When unstrained Zn3In2S6 (P3m1) is measured, the volume is 22.29 Å³/atom (diffraction). r²SCAN+D4 gives the zinc indium sulfide Zn₃In₂S₆ (P3m1, no. 156) (+2.4% (0001) biaxial strain) a volume of 21.9 Å³/atom.